Calculations on AsGa4NSb2 (No. 160) with MACE-MPA-0 (machine-learned potential) (remark: without LO-TO splitting) yield a highest Γ-point phonon frequency of 531 cm⁻¹. With rev-vdW-DF2, we obtain for Cl2CrSb2W (No. 187) a mass density of 6.832 g/cm^3, a mean nearest-neighbour distance of 2.657 Å, a unit-cell edge length a of 3.317 Å, a cell parameter along the c axis of 14.04 Å and a mean distance d_avg of the 6 nearest atoms from the Cr site of 2.487 Å. When Ag2Te (P21/c) is measured, the volume is 22.61 Å³/atom (diffraction). With r2SCAN+rVV10, we obtain for beta-Ag2Te (P21/c) an average volume per atom of 22.6 A^3/atom. Experiment gives O2Si (P41212) at ambient pressure a highest zone-centre phonon of 1196 cm⁻¹ (powder, infrared spectroscopy). Calculations on α-cristobalite O2Si (P = 1.5 GPa) with PBE+D3(BJ)-ATM (remark: without LO-TO splitting) yield a highest Γ-point phonon frequency of 1132 cm⁻¹. As measured, ClCs (Pm-3m) at ambient pressure has a volume of 35.04 Å³/atom (diffraction). With DFT (PBEsol), we obtain for α-ClCs (P = 1.5 GPa) an average volume per atom of 31.5 A^3/atom. Calculations on a 2D sheet of AuInSe2 with DFT (PBE) yield a theoretical VBM–CBM gap of 0.00 eV. With TPSS, we obtain for CrN2Ta (No. 123) (ferromagnetic) (remark: doubtful: it includes the strain energy of another functional's geometry) a formation enthalpy of -0.76 eV per atom. With r2SCAN+D3(BJ)-ATM, we obtain for AgAlTe2 (No. 38) a density of states within about 0.2 eV of the Fermi energy of 0.211 states/eV per atom and a ⟨vF⟩ of 9.887 10⁵ m/s. With PET-MAD-S 1.6 (machine-learned potential), we obtain for InBAsP (R3m) a lowest ω_opt(Γ) (< 0 if imaginary) of 82.64 cm⁻¹. With DFT (PBE), we obtain for Al2AsGaSb2 (No. 156) (biaxially strained by -0.75% in the (0001) plane) a unit-cell edge length a of 4.256 Å, a cell parameter along the c axis of 10.53 Å, a mass density of 4.444 g/cm^3, a mean nearest-neighbour distance of 2.578 Å, a minimum first-shell distance around As of 2.493 Å and a maximum first-shell bond length around arsenic of 2.566 Å. With r2SCAN+rVV10, we obtain for GeO3Zn2 (No. 156) a hole eff. mass (directional harmonic avg.) of 1.857 m₀. Calculations on CaInP2Rb (No. 115) (biaxially strained by +1.2% in the (001) plane) with MACE-MPA-0 (machine-learned potential) (remark: without LO-TO splitting) yield a highest Γ-point phonon frequency of 267 cm⁻¹. Calculations on ordered Mo0.75W0.25S2 (No. 44) (biaxially strained by +1.5% in the (010) plane) with PBE+D3(BJ) yield a unit-cell edge length a of 3.197 Å, a unit cell dimension b of 24.05 Å, a cell parameter along the c axis of 5.538 Å, a mass density of 5.680 g/cm^3, a mean nearest-neighbour distance of 2.410 Å and a minimum first-shell distance around Mo of 2.410 Å. Calculations on HfSnCl8 (P2) with PBE+D3(BJ) yield a formation enthalpy of -1.50 eV per atom. With DFT (r2SCAN), we obtain for C4Si3V (No. 156) a theoretical VBM–CBM gap of 0.00 eV. Calculations on TaW3S8 (Pmm2) (+1% biaxial strain in the (010) plane) with PBE+D3(BJ) yield a density of states within about 0.4 eV of the Fermi energy of 0.215 states/eV per atom, a ΔE vs. the undeformed cell of 3.066 meV/atom and an average of the two in-plane principal stresses (tension taken as positive) of 2.810 GPa.